Simulation summary

| formula | symmetry | case | method | computed band gap [eV] | observed |
|---|---|---|---|---|---|
| tetragonal TlInSe₂ | - | on the r2SCAN+rVV10 structure | G0W0@r2SCAN, plus r2SCAN's shift by spin-orbit coupling | 1.33 | band gap = 1.12 eV (thermal gap from electrical transport) |
| Eu2O2(SO4) | C2/c | - | PBE0 | 3.81 | - |